In3Ag5O4 (C2/m)
functional: DFT-PBEsol
atomic volume: 18 Å^3/atom

rocksalt vanadium monocarbide
functional: DFT-PBEsol
ΔE_f: -0.5 eV per atom
measured: formation enthalpy -102.6 kJ/mol (NaCl type)

ordered Ge0.875Si0.125 (P3m1, #156)
functional: HSE03
calculated lowest direct band-gap energy E_dir: 0.387 eV

TiMoN2 (P-3m1, #164), +1.5% equibiaxial strain in (0001)
functional: PET-OMat-S (machine-learned potential)
energy relative to the unstrained structure: 6.244 meV per atom
average in-plane stress (tensile positive): 6.456 GPa

Si2GeO6 (C2, #5)
functional: rigid-ion Morse (force field)
atomic volume: 14 Å^3/atom

RuFeBr6, free-standing 2D crystal
functional: DFT-PBEsol
remark: doubtful
work function Φ: 5.7 eV

Ba2TiSnO6 (P4/mmm), +2.4% uniaxial strain along [001]
functional: DFT (r2SCAN)
atomic volume: 14 Å^3/atom

ordered Ru2Ge0.5Si0.5 (P-6, #174)
functional: PET-OMat-S (machine-learned potential)
atomic volume: 14 Å^3/atom

CoPdGeSi (P2_1, #4)
functional: DFT (LDA)
remark: doubtful: it includes the strain energy of another functional's geometry
ΔE_f: -0.4 eV per atom

hexagonal nickel(II) selenide, -1% equibiaxial strain in (11-20)
functional: DFT (LDA)
atomic volume: 14 Å^3/atom
measured: unstrained NiSe (P63/mmc): volume 15.55 Å³/atom (diffraction)

AgCuPtSn (F-43m, #216)
functional: rSCAN
DOS within ~0.2 eV of E_F: 0.321 states/eV per atom
average electron speed at the Fermi level: 10.33 10⁵ m/s

MgSnO2 (R-3m, #166), lattice parameters set to MgZnO2 values
functional: WC
DOS within ~0.2 eV of E_F: 0.127 states/eV per atom